At the DFT-LDA level, trigonal Ta6CN2 (space group P312) (+2.4% strain along [0001], no Poisson relaxation) shows a density of states N(E) averaged over approximately E_F ± 0.2 eV of 0.302 states/eV per atom and an applied uniaxial stress (σ > 0 for tension) of 11.85 GPa.
At the TPSS level, rhombohedral In2CO (space group R-3m) shows a density of states N(E) averaged over approximately E_F ± 0.2 eV of 0.184 states/eV per atom and a ⟨v_F⟩ of 4.916 10⁵ m/s.
According to revPBE, cubic NiMnSb (space group F-43m) (same cell size and shape as MnPtSb) has a density of states N(E) averaged over approximately E_F ± 0.2 eV of 0.393 states/eV per atom, a ⟨v_F⟩ of 5.992 10⁵ m/s, a spin polarization around the Fermi energy of 46.71 % and a maximum local spin moment of 3.905 μ_B. As measured, unstrained NiMnSb (F-43m) has an ordered moment of 3.85 μB (for Mn, XMCD sum rules).
According to vdW-DF-C09, CdI2-type GeSe2 (same cell size and shape as SnSe2) (remark: doubtful) has a density of states N(E) averaged over approximately E_F ± 0.2 eV of 0.315 states/eV per atom.
At the DFT (PBE) level, trigonal In3Ni2 (space group P-3m1) shows a density of states N(E) averaged over approximately E_F ± 0.2 eV of 0.369 states/eV per atom.
According to r2SCAN meta-GGA, tetragonal WGe2 (space group I4/mmm) has a density of states N(E) averaged over approximately E_F ± 0.2 eV of 0.242 states/eV per atom and a ⟨v_F⟩ of 4.624 10⁵ m/s.
At the PBE+rVV10L level, monoclinic Sn6In2CoAu (space group C2) (remark: doubtful) shows a density of states N(E) averaged over approximately E_F ± 0.2 eV of 0.456 states/eV per atom.
At the AM05 level, rock salt ScSe shows a density of states N(E) averaged over approximately E_F ± 0.2 eV of 0.594 states/eV per atom and a ⟨v_F⟩ of 6.670 10⁵ m/s.
According to DFT (PBEsol), tetragonal Ni2ErSi2 (space group I4/mmm) (+3% biaxial strain parallel to (100), zero out-of-plane strain) (remark: doubtful: the run may have ended in a false, metastable or unconverged electronic or spin state) has a density of states N(E) averaged over approximately E_F ± 0.2 eV of 3.705 states/eV per atom, a spin polarization around the Fermi energy of -81.69 %, a maximum local spin moment of 2.495 μ_B and an energy difference ΔE with respect to the unstrained lattice of 90.67 meV per atom.
According to r2SCAN meta-GGA, orthorhombic Ag2Mo5 (space group Fmmm) (-2.25% equibiaxial strain in (001)) has a density of states N(E) averaged over approximately E_F ± 0.2 eV of 0.661 states/eV per atom, an energy difference ΔE with respect to the unstrained lattice of 23.84 meV per atom and an average in-plane stress (tensile positive) of -10.95 GPa.
According to optB86b-vdW, rhombohedral ZnPtOSe (space group R3m) has a density of states N(E) averaged over approximately E_F ± 0.2 eV of 0.426 states/eV per atom and a ⟨v_F⟩ of 5.348 10⁵ m/s.
According to WC, a freestanding sheet of SnHfTe4 has a density of states N(E) averaged over approximately E_F ± 0.2 eV of 0.318 states/eV per atom.